{"compound": "cubic CePt2", "space_group": "Fd-3m, No. 227", "method": "RPBE", "net magnetic moment [μB/atom]": 0.29}
{"compound": "O'3-sodium nickel dioxide", "method": "B3LYP", "net magnetic moment [μB/atom]": 0.25}
{"compound": "tetragonal Sc2Co", "space_group": "I4/mcm, No. 140", "method": "vdW-DF2", "net magnetic moment [μB/atom]": 0.00}
{"compound": "rutile-type iron difluoride", "method": "r2SCAN0", "remark": "in its own antiferromagnetic order", "net magnetic moment [μB/atom]": 0.00, "expt.": "FeF2 (amorphous): saturation moment per atom = 1.3 μB (film, approximate; saturated at high field, below 21 K, magnetization)"}
{"compound": "orthorhombic titanium monoboride (TiB)", "space_group": "Pnma, No. 62", "method": "r2SCANh", "net magnetic moment [μB/atom]": 0.00}
{"compound": "ferrous aluminate spinel", "method": "PBE+D3", "remark": "D3 may have made this false; in its own antiferromagnetic order", "net magnetic moment [μB/atom]": 0.00}
{"compound": "tetragonal CeCu2Si2", "space_group": "I4/mmm, No. 139", "method": "HSE06 hybrid DFT", "remark": "in its own antiferromagnetic order", "net magnetic moment [μB/atom]": 0.00}
{"compound": "HfMo2", "space_group": "Fd-3m", "method": "rVV10", "net magnetic moment [μB/atom]": 0.00}
{"compound": "post-perovskite calcium iridate", "method": "optB88-vdW", "remark": "in its own antiferromagnetic order", "net magnetic moment [μB/atom]": 0.00, "expt.": "saturation moment per atom = 0.008 μB (polycrystal, 5 K, SQUID magnetometry)"}
{"compound": "Ce6Si4S17", "space_group": "P-1", "method": "PBE+D3", "net magnetic moment [μB/atom]": 0.15}
{"compound": "L21-Ni2TiAl", "method": "DFT (PBE)", "net magnetic moment [μB/atom]": 0.00}
{"compound": "hexagonal Ti3GeC2", "space_group": "P63/mmc, No. 194", "method": "BLYP", "net magnetic moment [μB/atom]": 0.00}
{"compound": "tetragonal Nb5Ge3", "method": "r2SCAN meta-GGA", "net magnetic moment [μB/atom]": 0.00}
{"compound": "TaCl3", "space_group": "C2/m", "method": "BEEF-vdW", "net magnetic moment [μB/atom]": 0.00}
{"compound": "C14 ScOs2", "method": "r2SCAN+D3", "net magnetic moment [μB/atom]": 0.00}
{"compound": "orthorhombic chromium monoarsenide", "method": "DFT-LDA", "remark": "in its own antiferromagnetic order", "net magnetic moment [μB/atom]": 0.00, "expt.": "CrAs (zincblende, F-43m): saturation moment per atom = 1.5 μB (film, 300 K, epitaxial on GaAs(001), field in plane, SQUID magnetometry)"}